Simulation summary

According to DFT-r2SCAN, Cu2WO6 (copper tungsten oxide) in No. 60 has a largest atomic magnetic moment of 0.98 Bohr magnetons, a μ0M of 0.00 T and a ferromagnetic stabilization energy relative to the lowest competing magnetic order of -70 meV per magnetic atom.
At the DFT-r2SCAN level, CrNi2Ir intermetallic in No. 152 shows a largest atomic magnetic moment of 2.41 Bohr magnetons, a μ0M of 0.62 T, an absolute value of the spin polarization at EF of 28 % and a ferromagnetic stabilization energy relative to the lowest competing magnetic order of 44 meV per magnetic atom.
According to r²SCAN+U, CaNiMoO6 (calcium nickel molybdenum oxide) in No. 2 (remark: the magnetic order is undecided) has a largest atomic magnetic moment of 1.51 Bohr magnetons, a μ0M of 0.11 T, an absolute value of the spin polarization at EF of 100 % and a ferromagnetic stabilization energy relative to the lowest competing magnetic order of 0.0 meV per magnetic atom.
According to DFT-r2SCAN, Cu2MoO6 (copper molybdenum oxide) in No. 2 has a largest atomic magnetic moment of 0.65 Bohr magnetons, a μ0M of 0.00 T and a ferromagnetic stabilization energy relative to the lowest competing magnetic order of -15 meV per magnetic atom.
According to DFT-r2SCAN, Mn9Ga4Al3 intermetallic in No. 123 has a largest atomic magnetic moment of 3.80 Bohr magnetons, a μ0M of 0.00 T, an absolute value of the spin polarization at EF of 0.00 % and a ferromagnetic stabilization energy relative to the lowest competing magnetic order of -63 meV per magnetic atom.
At the r²SCAN+rVV10 level, Ga3CrTe6 in R-3m shows a largest atomic magnetic moment of 3.43 Bohr magnetons, a μ0M of 0.13 T, an absolute value of the spin polarization at EF of 55 % and a ferromagnetic stabilization energy relative to the lowest competing magnetic order of 6 meV per magnetic atom.
At the DFT-r2SCAN level, Cu5MgO8 (copper magnesium oxide) in No. 14 shows a largest atomic magnetic moment of 0.61 Bohr magnetons, a μ0M of 0.00 T and a ferromagnetic stabilization energy relative to the lowest competing magnetic order of -4 meV per magnetic atom.
At the r²SCAN+U level, pyrochlore Mn2Y2O7 shows a largest atomic magnetic moment of 2.71 Bohr magnetons, a μ0M of 0.57 T and a ferromagnetic stabilization energy relative to the lowest competing magnetic order of 5 meV per magnetic atom. As measured, it has a saturation moment per atom of 0.4818 μB (powder, 5 K, magnetization versus field).
According to r²SCAN+rVV10, Co2NbMoS6 (cobalt niobium molybdenum sulfide) in No. 12 has a largest atomic magnetic moment of 2.11 Bohr magnetons, a μ0M of 0.00 T, an absolute value of the spin polarization at EF of 0.00 % and a ferromagnetic stabilization energy relative to the lowest competing magnetic order of -53 meV per magnetic atom.
According to r²SCAN+U+rVV10, MnPbGeO4 in No. 62 has a largest atomic magnetic moment of 4.28 Bohr magnetons, a μ0M of 0.00 T and a ferromagnetic stabilization energy relative to the lowest competing magnetic order of -1 meV per magnetic atom.
According to DFT-r2SCAN, Fe4GeO8 in R3m has a largest atomic magnetic moment of 3.82 Bohr magnetons, a μ0M of 0.83 T and a ferromagnetic stabilization energy relative to the lowest competing magnetic order of -309 meV per magnetic atom.
According to DFT-r2SCAN, BaZr4Si2 (barium zirconium silicide) in No. 57 (remark: the magnetic order is undecided) has a largest atomic magnetic moment of 0.35 Bohr magnetons, a μ0M of 0.03 T, an absolute value of the spin polarization at EF of 2 % and a ferromagnetic stabilization energy relative to the lowest competing magnetic order of 0.0 meV per magnetic atom.